First-principles data

Compound & Space group & experimental value & Theory & Remark & Result \\
\hline
reidite (ZrSiO4) & I41/a & ZrSiO4 (phase not stated): formation enthalpy = -2033 kJ/mol, or -3.512 eV/atom (298 K) & SCAN & - & E$_{f}$ -3.4 eV atom⁻¹ \\
Al2Si2O5(OH)4 & P1 & highest zone-centre phonon = 3684 cm⁻¹ (powder, Raman) & r2SCAN+rVV10 & without LO-TO splitting & highest phonon wavenumber at q = 0 (without LO–TO splitting) 3814 1/cm \\